Calculated properties

At the PET-OMat-S (machine-learned potential) level, Sn2Pb5Si (tin lead silicide) (space group R3m) shows an energy of formation of 0.3 eV/atom. According to r2SCAN, CsPbInCl6 (cesium lead indium chloride) (space group P312) (remark: without LO-TO splitting) has a top optical phonon of 261 cm-1. At the r2SCAN+SOC level, Sr4SeTe3 (space group Cmmm) shows a hole mass (harmonic mean over directions) of 0.393 m_e. According to PBEsol, EuC2 (space group I4/mmm) (remark: without LO-TO splitting) has a top optical phonon of 1730 cm-1. In experiments on EuC2 (C2/c), the highest zone-centre phonon is 1837 cm⁻¹ (powder, Raman). At the PBEsol level, the Sc-Au-Al compound Sc2AuAl3 (space group Pmm2) shows a density of states within about 0.2 eV of the Fermi level of 0.581 states/eV per atom, a shear modulus (Hill average) of 65.05 GPa, a Young's modulus (Hill average) of 159.7 GPa, a Drude plasma energy (mean over directions) of 4.054 eV, a resistivity times mean free path, ρλ (mean over directions) of 14.25 10⁻¹⁶ Ω m² and a Poisson's ratio (Hill average) of 0.228. According to r2SCAN, ordered Pt5Sn0.5Ge0.5 (space group P-1) has an energy of formation of -0.2 eV/atom. At the EAM (force field) level, Pd3Ag (space group Pm-3m) (-0.75% biaxial strain in the (001) plane) shows an energy relative to the unstrained cell of 0.691 meV/atom and a mean in-plane stress, positive in tension of -0.995 GPa. At the PBEsol level, PbO2 (lead oxide) (space group I41/amd) ((100) biaxial strain, ε = -3%) shows a lowest optical phonon at the zone centre (negative if imaginary) of 41.39 cm⁻¹. At the HSE06 level, InCl (indium chloride) (space group Cmcm) shows a theoretical band gap of 1.7 eV. According to rVV10, HfMo3S6Te2 (space group P3m1) has a density of states within about 0.4 eV of the Fermi level of 0.214 states/eV per atom. At the PBEsol level, the Pt-Pd-Cu compound PtPd2Cu (space group Cmmm) shows a volume of 14 Å³/atom. At the HSE06+D3(BJ) level, PF3 (space group Ama2) (at 0.5 GPa) shows a theoretical smallest direct gap of 7.437 eV.